Computed values

Formula & Space group & System & experimental value & Functional & Remark & Result \\
\hline
CoCuMo$_6$ & Pm$\bar{3}$, no. 200 & - & - & MACE-MPA-0 (machine-learned potential) & - & lowest optical phonon frequency at Γ (imaginary shown as negative) 101.2 cm-1 \\
CoLaPdSi$_2$ & I$\bar{4}$m2, no. 119 & - & - & PET-OMat-S (machine-learned potential) & - & bulk modulus 113 GPa \\
D019 SnV$_3$ & - & under 2 GPa & - & PBEsol & - & N(E) within ~0.2 eV of E$_F$ 1.336 states/eV per atom \\
Ge$_2$PbSeTe$_2$ & P1, no. 1 & - & - & PBEsol & - & density 6.898 g/cm^3; mean nearest-neighbour (NN) spacing 2.749 Å; lattice parameter along the a axis 7.296 Å; b 7.302 Å; c 7.544 Å; mean distance between the lead site and the 6 closest atoms 3.125 Å \\
O$_9$Pb$_3$TiZr$_2$ & Amm2, no. 38 & under biaxial strain of -4.5% in the (100) plane, other dimensions fixed & - & MACE-MPA-0 (machine-learned potential) & - & strain energy E$_s$ 55.90 meV atom⁻¹; average in-plane stress (tensile positive) -15.43 GPa \\
Al$_2$CuPt & P2$_1$, no. 4 & - & - & PBEsol & - & d$_{min}$(Cu–first shell) 2.516 Å; distance from Cu to its farthest first-shell neighbor 3.034 Å \\
FeIrNiPd & Pmmm, no. 47 & - & - & MACE-MPA-0 (machine-learned potential) & - & E$_{form}$ 0.01 eV/atom \\
O$_2$PbSeTi & P4/mmm, no. 123 & same cell size and shape as PbTiO$_2$S & - & SCAN & doubtful & N(E) within ~0.2 eV of E$_F$ 0.053 states/eV per atom \\
ordered Zr$_{0.5}$Ti$_{0.5}$Se$_2$ & - & 2D sheet & - & RPBE & doubtful: the k-mesh, or the interpolation on it, may be too coarse & workfunction 5.30 eV \\
cubic aluminum nitride & F$\bar{4}$3m, no. 216 & under biaxial strain of +1.6% in the (110) plane, other dimensions fixed & AlN (F-43m): smallest direct gap = 5.93 eV (film, spectroscopic ellipsometry) & HSE06@PBE & - & computed minimum direct band gap 4.958 eV \\
CoNi$_2$Pd & P3m1, no. 156 & same cell size and shape as CoNi$_2$Cu & - & PBEsol & - & c-axis Drude plasma frequency 5.691 eV; direction-averaged resistivity scaling figure of merit (ρ$_{0λ}$) 5.247 10⁻¹⁶ Ω m²; in-plane ρ$_0$ × λ (⊥ c) 4.638 10⁻¹⁶ Ω m²; product of resistivity and electron mean free path along the c direction 7.116 10⁻¹⁶ Ω m² \\
CoNi$_2$PtSi$_4$ & P2$_1$/m, no. 11 & (001) in-plane biaxial strain of -1.6% & - & PBE & - & V/N 12.7 Å3/atom \\
Fe2AsBr & P-6m2 & at 5 GPa & - & PBE & - & N(E) within ~0.2 eV of E$_F$ 0.929 states/eV per atom; mean carrier speed at the Fermi energy 2.171 10⁵ m/s; near-E$_F$ spin polarization -49.35 %; maximum local spin moment 2.131 μB \\
AsGa$_7$P$_6$ & Cm, no. 8 & - & - & PET-MAD-S 1.6 (machine-learned potential) & - & isotropic shear modulus μ (Hill approximation) 48.01 GPa; polycrystalline Young's modulus (Hill) 118.9 GPa; Voigt-Reuss-Hill Poisson ratio ν$_{VRH}$ 0.238; theoretical Vickers hardness (H$_v$, empirical model) 7.249 GPa; polycrystalline longitudinal elastic wave velocity v$_l$ 5.686 km/s; aggregate shear-wave velocity V$_S$ 3.334 km/s \\
Hg3PSb & Pmm2 & - & - & r2SCAN & - & computed E$_{gap}$ 0.00 eV \\
Fe2CoPd & P4/mmm & - & - & PBE & - & net magnetic moment μ 1.92 μB/atom \\